r2SCAN predicts that cubic GeS in F$\bar{4}$3m has a ρ$_{calc}$ of 3.150 g/cc, a mean nearest-neighbour distance of 2.617 Å, a unit-cell parameter a of 6.044 Å and a min. NN distance for Ge of 2.617 Å. In the lab, GeS (amorphous) shows a density of 3.31 g/cm³ (red-brown form, specific gravity).
LDA gives tetragonal AlTaO$_{4}$ in I$\bar{4}$m2 a ρ$_{calc}$ of 6.688 g/cc, a mean nearest-neighbour distance of 1.919 Å, a unit-cell parameter a of 3.784 Å, a unit-cell parameter c of 9.433 Å and an average of the 6 shortest interatomic distances from the Al site of 1.920 Å. As measured, AlTaO4 (alumotantite, Pbcn) has a density of 7.47 g/cm³.
PBEsol gives cubic antiperovskite Ca$_{3}$NP a ρ$_{calc}$ of 2.694 g/cc, a mean nearest-neighbour distance of 2.528 Å, a unit-cell parameter a of 4.670 Å and an average of the 12 shortest interatomic distances from the P site of 3.302 Å. When Ca3NP (Pm-3m) is measured, a = 4.73 Å (diffraction).
PBE gives cubic Sc$_{3}$AlSi in Pm$\bar{3}$m a ρ$_{calc}$ of 2.567 g/cc, a mean nearest-neighbour distance of 2.691 Å, a unit-cell parameter a of 4.971 Å and an average of the 6 shortest interatomic distances from the Si site of 2.486 Å.
r2SCAN predicts that cubic Y$_{4}$Sb$_{2}$S$_{3}$ in P$\bar{4}$3m has a ρ$_{calc}$ of 3.770 g/cc, a mean nearest-neighbour distance of 2.821 Å, a unit-cell parameter a of 6.741 Å and an average of the 4 shortest interatomic distances from the S site of 2.864 Å.
PBEsol gives PdCo2 in P63/mmc a ρ$_{calc}$ of 10.16 g/cc, a mean nearest-neighbour distance of 2.417 Å, a unit-cell parameter a of 4.117 Å, a unit-cell parameter c of 4.995 Å and an avg. 1NN shell distance (Co site) of 2.618 Å.
r2SCAN predicts that trigonal Zr$_{2}$CN in P3m1 has a ρ$_{calc}$ of 6.869 g/cc, a mean nearest-neighbour distance of 2.306 Å, a unit-cell parameter a of 3.292 Å and a unit-cell parameter c of 16.11 Å.
r2SCAN gives monoclinic TaMoC$_{2}$ in C2/m a ρ$_{calc}$ of 11.52 g/cc, a mean nearest-neighbour distance of 2.147 Å, a unit-cell parameter a of 10.41 Å, a unit-cell parameter b of 3.118 Å, a unit-cell parameter c of 8.831 Å and a conventional unit cell angle β of 114.7 degrees.